DFT results

formula; symmetry; case; functional; atomic volume [Å3/atom]; expt.
CH7N7O4; Pc; -3% (001) biaxial strain; HSE06+D3(BJ); 9.2; unstrained CH7N7O4 (Pc): volume 9.59 Å³/atom (293 K, diffraction)